According to r²SCAN, Li3NbS4 (P-43m, #215) (remark: without LO-TO splitting) has a highest optical phonon frequency at Γ of 485 cm⁻¹. According to r2SCAN+rVV10, V2O5 (P4/nmm) (remark: without LO-TO splitting) has a highest optical phonon frequency at Γ of 1027 cm⁻¹. Measurements on V2O5 (layered V2O5 (PDF 41-1426), Pmmn) find a highest zone-centre phonon of 996 cm⁻¹ (powder, operando Raman spectroscopy). At the r²SCAN level, NaLi(NO3)2 (P21/c, #14) (remark: without LO-TO splitting) shows a highest optical phonon frequency at Γ of 1481 cm⁻¹. According to r2SCAN+rVV10, K2CuP (Cmcm, #63) (remark: without LO-TO splitting) has a highest optical phonon frequency at Γ of 356 cm⁻¹. According to r²SCAN, BeTh(BO3)2 (C2/c, #15) (remark: without LO-TO splitting) has a highest optical phonon frequency at Γ of 1380 cm⁻¹. According to r2SCAN+rVV10, NaIrS2 (P63/mmc, #194) (remark: without LO-TO splitting) has a highest optical phonon frequency at Γ of 356 cm⁻¹. According to r2SCAN+rVV10, TlPb2Te2Br (I4/mmm) (remark: without LO-TO splitting) has a highest optical phonon frequency at Γ of 107 cm⁻¹. According to r²SCAN, cesium hexafluorogermanate (P-3m1, #164) (remark: without LO-TO splitting) has a highest optical phonon frequency at Γ of 597 cm⁻¹. As measured, Cs2GeF6 (Fm-3m) has a highest zone-centre phonon of 614 cm⁻¹ (powder, Raman). According to r2SCAN+rVV10, HgPt4S5 (C2/c, #15) (remark: without LO-TO splitting) has a highest optical phonon frequency at Γ of 462 cm⁻¹. According to r²SCAN, KSrSb (P4/nmm, #129) (remark: without LO-TO splitting) has a highest optical phonon frequency at Γ of 151 cm⁻¹. At the r²SCAN level, BaW2TeO9 (P21, #4) (remark: without LO-TO splitting) shows a highest optical phonon frequency at Γ of 951 cm⁻¹. According to r²SCAN, potassium nitrate (C2/c, #15) (remark: without LO-TO splitting) has a highest optical phonon frequency at Γ of 1418 cm⁻¹. At the r2SCAN+rVV10 level, BaP3 (C2/m, #12) (remark: without LO-TO splitting) shows a highest optical phonon frequency at Γ of 450 cm⁻¹. At the r²SCAN level, Pb2B2O5 (C2/c, #15) (remark: without LO-TO splitting) shows a highest optical phonon frequency at Γ of 1406 cm⁻¹. According to r²SCAN, Pb2AlTaO6 (Fm-3m, #225) (remark: without LO-TO splitting) has a highest optical phonon frequency at Γ of 832 cm⁻¹. At the r2SCAN+rVV10 level, NbO2I (Pnma, #62) (remark: without LO-TO splitting) shows a highest optical phonon frequency at Γ of 765 cm⁻¹. According to r2SCAN+D4, Hg2SO4 (P2/c) (remark: without LO-TO splitting) has a highest optical phonon frequency at Γ of 1192 cm⁻¹. At the r2SCAN+rVV10 level, rock-salt thallium bromide (Fm-3m, #225) (remark: without LO-TO splitting) shows a highest optical phonon frequency at Γ of 64 cm⁻¹. Experimentally, TlBr (Pm-3m) has a zone-centre TO phonon of 43 cm⁻¹ (table mostly at 300 K). At the r2SCAN+rVV10 level, lithium hexafluorophosphate (R-3, #148) (remark: without LO-TO splitting) shows a highest optical phonon frequency at Γ of 945 cm⁻¹. At the r²SCAN level, K2ScReO6 (R-3m, #166) (remark: without LO-TO splitting) shows a highest optical phonon frequency at Γ of 911 cm⁻¹. At the r2SCAN+rVV10 level, Cs6HTe2F (Fm-3m, #225) (remark: without LO-TO splitting) shows a highest optical phonon frequency at Γ of 730 cm⁻¹. At the r2SCAN+rVV10 level, Ra2SrCl6 (I4/mmm, #139) (remark: without LO-TO splitting) shows a highest optical phonon frequency at Γ of 207 cm⁻¹. At the r²SCAN level, NaCaBO3 (P-62m) (remark: without LO-TO splitting) shows a highest optical phonon frequency at Γ of 1333 cm⁻¹. At the r²SCAN level, KPH2 (Imm2) (remark: without LO-TO splitting) shows a highest optical phonon frequency at Γ of 2337 cm⁻¹.